Compound, Space group, Case, Theory, V/N [A^3/atom], lab value
TiPo, "P6₃/mmc, no. 194", -, HSE, 23.1, volume = 22.66 Å³/atom (diffraction)
Fe₆PdPt₃Ni₄, "P1, no. 1", -, PET-OMat-S (machine-learned potential), 12.7, -
Fe₉Ge, "C2/m, no. 12", spins ferromagnetic, GGA-PBEsol, 11.2, -
PtAuAg₁₀, "Cm, no. 8", -0.8% uniaxial strain along [010], PET-MAD-S 1.6 (machine-learned potential), 17.2, -